{"formula": "NiAg4Sn", "sg": "C2/m", "xc": "DFT-r2SCAN", "density of electronic states g(E) within roughly 0.2 eV on either side of the Fermi level [states/eV per atom]": 0.368}
{"formula": "BSF", "sg": "P2₁/m, No. 11", "xc": "PET-MAD-S 1.6+D3(BJ) (machine-learned potential)", "volume per atom [Å³ per atom]": 15.1}
{"formula": "B1 KBr", "measured": "volume 35.69 Å³/atom (diffraction)", "xc": "DFT (LDA)", "volume per atom [Å³ per atom]": 32.3}
{"formula": "In₂CuAg₃", "sg": "Pm, No. 6", "xc": "DFT-PBEsol", "volume per atom [Å³ per atom]": 17.4}
{"formula": "Pd10CoNi", "sg": "I4/mmm", "xc": "PET-OMat-S (machine-learned potential)", "polycrystalline shear modulus in the Voigt-Reuss-Hill approximation [GPa]": 54.60, "VRH Young's modulus [GPa]": 147.1, "elastic modulus C11 [GPa]": 204.3, "elastic modulus C12 [GPa]": 137.5, "elastic modulus C13 [GPa]": 139.8, "elastic modulus C33 [GPa]": 197.1}
{"formula": "Ge4S7O", "sg": "P1", "xc": "HISS", "computed VBM–CBM gap [eV]": 3.64}
{"formula": "CsRbLi2Se2", "sg": "P4mm", "xc": "OFR2", "ΔEf [eV atom⁻¹]": -1.27}
{"formula": "KBrI2", "sg": "P63/mmc", "xc": "G0W0+BSE", "binding energy of the first direct exciton [eV]": 1.802}
{"formula": "CdAg", "sg": "P4/mmm, No. 123", "xc": "AM05", "density of electronic states g(E) within roughly 0.2 eV on either side of the Fermi level [states/eV per atom]": 0.257, "Fermi-surface average of vF [10⁵ m/s]": 15.05, "Drude plasma energy ħω_p averaged over directions [eV]": 9.150, "intraband plasma frequency ωp (E ∥ ab) [eV]": 9.118, "ωp ∥ c [eV]": 9.214, "ρ0λ averaged over transport directions [10⁻¹⁶ Ω m²]": 8.806}
{"formula": "ordered In₀.₂₅Ga₀.₇₅Te₀.₇₅S₀.₂₅", "sg": "P3m1, No. 156", "case": "-1% biaxial strain in the (0001) plane", "xc": "rVV10", "frequency of the lowest Γ-point optical mode (negative values denote imaginary frequencies) [cm^-1]": 17.25}
{"formula": "ordered Mg₀.₇₅Hg₀.₂₅O", "sg": "P-43m, No. 215", "xc": "DFT-PBEsol", "volume per atom [Å³ per atom]": 13.1}
{"formula": "ordered Na₂AgP₀.₅Sb₀.₅", "sg": "Amm2, No. 38", "xc": "DFT (LDA)", "remark": "doubtful", "electron band mass [m_e]": 0.27}
{"formula": "Sc3HfZr2Ru6", "sg": "Immm", "xc": "DFT (LDA)", "density of electronic states g(E) within roughly 0.4 eV on either side of the Fermi level [states/eV per atom]": 0.545}
{"formula": "MgCaSe₂", "sg": "R3m, No. 160", "xc": "DFT-r2SCAN", "crystal density [g cm⁻³]": 3.947, "mean nearest-neighbor separation [Å]": 2.807, "a-axis lattice constant [Å]": 3.968, "c lattice constant [Å]": 20.58, "minimum Mg–neighbor distance d_min [Å]": 2.746}
{"formula": "Cd₃BeTe₄", "sg": "Pmm2, No. 25", "xc": "DD-r2SCANH", "computed VBM–CBM gap [eV]": 2.22}
{"formula": "K3VO4", "sg": "I-42m", "measured": "a = 5.93, c = 8.11 Å (diffraction)", "xc": "DFT-r2SCAN", "a-axis lattice constant [Å]": 5.596, "c lattice constant [Å]": 10.27, "crystal density [g cm⁻³]": 2.398, "mean nearest-neighbor separation [Å]": 2.065, "min. O–1NN distance [Å]": 1.720, "distance from O to its farthest first-shell neighbor [Å]": 1.720}